With HSE06+D3(BJ), we obtain for a vanadium substitutional on Ga in β-gallium selenide [No. 194] (1 in 16) a calculated width of the largest electronic gap close to E_F of 1.316 eV, a calculated gap between the highest occupied and lowest unoccupied levels of 1.316 eV, a total magnetization of the cell of 2 μB and a largest on-site spin moment of 1.988 μB. Experiment gives undoped GaSe (P63/mmc) a band gap of 2.0 eV.
Calculations on the point defect Pb_Si in low cristobalite (silica) (1 in 8) with DFT (LDA) yield a calculated width of the largest electronic gap close to E_F of 3.499 eV and a calculated gap between the highest occupied and lowest unoccupied levels of 2.468 eV. In experiments on undoped SiO2 (amorphous, fused silica), the band gap is 9.0 eV (298 K).
Calculations on PtPbBi6I12 [No. 148] with GW (G₀W₀@r2SCAN) yield a calculated width of the largest electronic gap close to E_F of 1.943 eV and a calculated gap between the highest occupied and lowest unoccupied levels of 1.943 eV.
Calculations on In3Al3P2As4 [No. 156] with DFT-PBEsol yield a calculated width of the largest electronic gap close to E_F of 0.533 eV and a calculated gap between the highest occupied and lowest unoccupied levels of 0.533 eV.
With DSH, we obtain for barium nickelate (BaNiO3) [No. 186] a calculated width of the largest electronic gap close to E_F of 4.259 eV and a calculated gap between the highest occupied and lowest unoccupied levels of 4.259 eV.
With PBEsol+U, we obtain for the point defect N_O (site 2 of 4) in SrCaU2O8 [No. 10] (1 in 16) a calculated width of the largest electronic gap close to E_F of 1.952 eV and a calculated gap between the highest occupied and lowest unoccupied levels of 0.144 eV.
With DD-r2SCANH, we obtain for the neutral point defect Va_Ga (site 2 of 2) in ordered Ga0.75Al0.25N [No. 121] (32-atom cell) a calculated width of the largest electronic gap close to E_F of 1.823 eV and a calculated gap between the highest occupied and lowest unoccupied levels of 0.000 eV. Experiment gives Ga0.75Al0.25N (alloy, P63mc) a band gap of 3.95 eV (film, 106 nm, 300 K, spectroscopic ellipsometry).
With DFT-HSE06, we obtain for the point defect Bi_Mg in Mg2CdZn2Te5 [No. 119] (1 in 6) (remark: doubtful: the cells may differ in a second way, such as a distortion that only some of them made, so their differences needn't come from the stated change) a calculated width of the largest electronic gap close to E_F of 0.828 eV and a calculated gap between the highest occupied and lowest unoccupied levels of 0.685 eV.
Calculations on NbVO5 [Pmn21] with rMS-RPBEl yield a calculated width of the largest electronic gap close to E_F of 2.222 eV and a calculated gap between the highest occupied and lowest unoccupied levels of 2.222 eV.
Calculations on BiSb5Se6Te3 [No. 1] with rev-vdW-DF2 yield a calculated width of the largest electronic gap close to E_F of 0.421 eV and a calculated gap between the highest occupied and lowest unoccupied levels of 0.421 eV.
With DD-r2SCANH, we obtain for the point defect P_N (site 6 of 6) in YTa3N6 [No. 11] (1 in 24) a calculated width of the largest electronic gap close to E_F of 1.015 eV and a calculated gap between the highest occupied and lowest unoccupied levels of 1.015 eV.
With DFT-HSE06, we obtain for the neutral point defect Va_Si in Tl2HgSiTe4 [No. 121] (32-atom cell) a calculated width of the largest electronic gap close to E_F of 1.022 eV and a calculated gap between the highest occupied and lowest unoccupied levels of 1.022 eV.